Simulation summary

## Zn5HgS6 [Pm]
GGA-PBEsol results
hole conductivity effective mass (directional harmonic mean): 0.362 m_0

## TiNb₂TaC₄ [P2/m], V_{Ta} (q = 0) center, 32-atom supercell, referenced to the pure elements
r2SCAN+D3(BJ)-ATM+SOC results
remark: doubtful: it includes the strain energy of another functional's geometry
E_f: 5.62 eV

## tin disulfide (SnS₂) [I-42d], (110) face, film 13.6 angstroms in thickness
MS2 results
remark: doubtful: it includes the strain energy of another functional's geometry
specific surface energy: 0.60 J/m^2

## Si₅C [P-6m2], Ga_{Si} center (site 3 of 5), 1 of 30 replaced
r²SCAN results
DOS within ~0.4 eV of EF: 0.093 states/eV per atom

## ordered W₀.₂₅Mo₀.₇₅N [P-6m2]
GGA-PBE results
a-axis lattice constant: 2.861 Å
c-axis length: 11.46 Å

## Zn2SeTe [P3m1]
HSE results
computed maximum gap around the Fermi energy: 1.485 eV
computed HOMO-LUMO gap: 1.485 eV
measured: ZnSe0.5Te0.5 (alloy, F-43m): band gap 2.3 eV

## MgCd₂C₃N₆ [C2/m], (010) face, film 10.3 angstroms in thickness
r²SCAN results
computed E_gap: 2.65 eV

## MgHgZnTe₃ [P3m1], (11-20) face, film 6.7 angstroms in thickness
HSE results
computed min. direct gap: 2.286 eV

## Ni₂₀B₆Sn₃ [Fm-3m], V_{Ni} (q = 0) center (14-fold site), simulation box of 29 atoms
r²SCAN results
largest on-site spin moment: 0.002 Bohr magnetons

## ordered Sc₀.₆Al₀.₄N [R-3m], V_{Al} (q = 0) center, 40-atom supercell, referenced to the pure elements
GGA-PBE results
E_f: 7.58 eV

## alpha-quartz SiO2 [P3121]
HSE06@PBE results
computed E_gap: 7.67 eV
measured: band gap 9.0 eV (quartz, approximate)

## lead bromide (PbBr₂) [P6₃mc], free-standing 2D crystal, 3 layers thick
LDA results
computed E_gap: 2.37 eV
measured: bulk PbBr2 (Pnma): band gap 4.23 eV (from exciton spectrum)

## WNbS₃Te [P3m1]
PBE+D3(BJ) results
a-axis lattice constant: 3.230 Å
c-axis length: 12.77 Å

## Pd₄SnPbGe₂ [Cc]
GGA-PBE results
remark: doubtful: it includes the strain energy of another functional's geometry
E_form: -0.38 eV per atom

## Ga₂AlAsSb₂ [P2₁], In_{Ga} center (next to 4 Sb), 1 of 8 replaced
PBEsol+D3(BJ) results
remark: doubtful: it includes the strain energy of another functional's geometry
substitution energy E_sub: 0.32 eV

## lead chromate (PbCrO₄) [P2₁/c], (001) face, film 10.4 angstroms in thickness
GGA-PBEsol results
remark: doubtful
specific surface energy: 0.21 J/m^2

## GaAlSbAs [P3m1]
GGA-PBEsol results
a-axis lattice constant: 4.159 Å
c-axis length: 6.852 Å
density: 4.747 g/cm³
mean NN distance: 2.509 Å
Sb–neighbour distance averaged over the 4 closest atoms: 2.612 Å
As–neighbour distance averaged over the 4 closest atoms: 2.501 Å

## Mg3ZnSe4 [Pm-3m]
PET-OMat-S (machine-learned potential) results
Debye characteristic temperature from elastic data: 350.7 K

## W₂Mo₂Te₅SSe₂ [Cm], P_{Te} center (site 4 of 5), 1 of 10 replaced
r2SCAN+rVV10 results
substitution energy E_sub: 0.30 eV

## aluminum thiophosphate (AlPS₄) [I222], I_{S} center, doped with 6.25% iodine
HSE results
remark: doubtful: the run may have ended in a false, metastable or unconverged electronic or spin state
computed maximum gap around the Fermi energy: 1.681 eV
computed HOMO-LUMO gap: 0.000 eV
net spin magnetisation per cell: 0.000 Bohr magnetons
largest on-site spin moment: 0.000 Bohr magnetons

## CuZnO₂ [P-4m2], Ga_{Zn} center, 25% Ga-doped, under +1% (001) epitaxial strain
LDA results
DOS within ~0.4 eV of EF: 0.524 states/eV per atom

## Cd₃S₂Se [P3m1], Cdᵢ (q = 0) center, simulation box of 24 atoms
GGA-PBE results
remark: doubtful
net spin magnetisation per cell: 0.186 Bohr magnetons
largest on-site spin moment: 0.036 Bohr magnetons

## zinc blende ZnS [F-43m]
LDA results
average volume per atom: 18.6 Å^3/atom
measured: volume 20.51 Å³/atom (diffraction)

## ordered Al₀.₅Ga₀.₅N [P3m1], (11-20) face, film 9.5 angstroms in thickness
HSE06@PBE results
computed E_gap: 3.49 eV